Computed values

Calculations on LiAgIn<sub>2</sub>Se<sub>4</sub> (#82) with DFT (PBEsol) (remark: without LO-TO splitting) yield a top zone-centre optical mode of 334 cm⁻¹.

With PET-MAD-S 1.6 (machine-learned potential), we obtain for In2S2Te (I4/mmm) (remark: without LO-TO splitting) a top zone-centre optical mode of 260 cm⁻¹.

With DFT (PBE), we obtain for B2 TiRu (Pm-3m) (remark: without LO-TO splitting) a top zone-centre optical mode of 218 cm⁻¹.

Calculations on an atomically thin sheet of SnHfTe₄ with DFT (r2SCAN) (remark: without LO-TO splitting) yield a top zone-centre optical mode of 173 cm⁻¹.

With DFT (LDA), we obtain for 2H-silicon carbide (#186) ((0001) plane strained biaxially by -0.75%) (remark: without LO-TO splitting) a top zone-centre optical mode of 859 cm⁻¹. Experimentally, unstrained SiC (3C (zinc blende), F-43m) has a highest zone-centre phonon of 797.5 cm⁻¹ (292 K, FTIR reflectance).

Calculations on a free-standing 2D crystal of Hf<sub>3</sub>TiS<sub>8</sub> (under an in-plane biaxial strain of +2%) with DFT (PBEsol) (remark: without LO-TO splitting) yield a top zone-centre optical mode of 337 cm⁻¹.

Calculations on CuGeAs (F-43m) with DFT (LDA) (remark: without LO-TO splitting) yield a top zone-centre optical mode of 157 cm⁻¹.

Calculations on NaLi<sub>2</sub>F<sub>3</sub> (#71) (external pressure of 4.5 GPa) with DFT (PBEsol) (remark: without LO-TO splitting) yield a top zone-centre optical mode of 466 cm⁻¹.

Calculations on Cd<sub>5</sub>SeTe<sub>4</sub> (#139) with DFT (PBEsol) (remark: without LO-TO splitting) yield a top zone-centre optical mode of 143 cm⁻¹.

Calculations on CdZnSSe (#160) ((0001) plane strained biaxially by +0.5%) with PET-OMat-S (machine-learned potential) (remark: without LO-TO splitting) yield a top zone-centre optical mode of 259 cm⁻¹.

Calculations on cubic double perovskite Ba<sub>2</sub>BiTaO<sub>6</sub> (-0.75% strain applied along the [001] axis) with PET-MAD-S 1.6+D3(BJ) (machine-learned potential) (remark: without LO-TO splitting) yield a top zone-centre optical mode of 796 cm⁻¹.

With CHGNet 0.3.0+D3(BJ) (machine-learned potential), we obtain for chromium(II) fluoride (CrF<sub>2</sub>) (#14) (+2.4% biaxial (100) strain at constant perpendicular cell length) (remark: without LO-TO splitting) a top zone-centre optical mode of 386 cm⁻¹.

Calculations on SnSi<sub>3</sub> (#156) (with the lattice vectors of GeSi<sub>3</sub>) with GFN1-xTB (tight binding) (remark: without LO-TO splitting) yield a top zone-centre optical mode of 502 cm⁻¹.

With DFT (PBE), we obtain for CdZnSeTe (#156) (+1% biaxial (0001) strain at constant perpendicular cell length) (remark: without LO-TO splitting) a top zone-centre optical mode of 192 cm⁻¹.

Calculations on YCrGe<sub>3</sub> (#194) with PET-OMat-S (machine-learned potential) (remark: without LO-TO splitting) yield a top zone-centre optical mode of 323 cm⁻¹.

With PET-MAD-S 1.6 (machine-learned potential), we obtain for TaSi<sub>4</sub>CGe<sub>4</sub> (#8) (remark: without LO-TO splitting) a top zone-centre optical mode of 706 cm⁻¹.

With PBE+D3(BJ), we obtain for 1T-SnSe2 (P-3m1) (+1.2% biaxial strain in the (0001) plane) (remark: without LO-TO splitting) a top zone-centre optical mode of 235 cm⁻¹.

With SevenNet-0 (machine-learned potential), we obtain for a sheet of InS (on the lattice of InSe) (remark: without LO-TO splitting) a top zone-centre optical mode of 267 cm⁻¹.

Calculations on Li2CuO2 (Immm) with PET-OMat-S (machine-learned potential) (remark: without LO-TO splitting) yield a top zone-centre optical mode of 613 cm⁻¹.

With PET-OMAD-S (machine-learned potential), we obtain for Ba2LaTaO6 (R-3) (+3% biaxial strain in the (0001) plane) (remark: without LO-TO splitting) a top zone-centre optical mode of 709 cm⁻¹.

Calculations on FeZnTe<sub>2</sub> (#160) with MACE-MPA-0 (machine-learned potential) (remark: not the ground state; without LO-TO splitting) yield a top zone-centre optical mode of 200 cm⁻¹.

Calculations on Rb<sub>3</sub>TaO<sub>8</sub> (#121) with DFT (PBEsol) (remark: without LO-TO splitting) yield a top zone-centre optical mode of 903 cm⁻¹. Measurements on it find a highest zone-centre phonon of 831 cm⁻¹ (powder, room-temperature Raman).

With SevenNet-0 (machine-learned potential), we obtain for NbIrCoAl (P4mm) (remark: without LO-TO splitting) a top zone-centre optical mode of 324 cm⁻¹.

With MACE-MPA-0 (machine-learned potential), we obtain for PdPtSe2 (P-3m1) (remark: without LO-TO splitting) a top zone-centre optical mode of 153 cm⁻¹.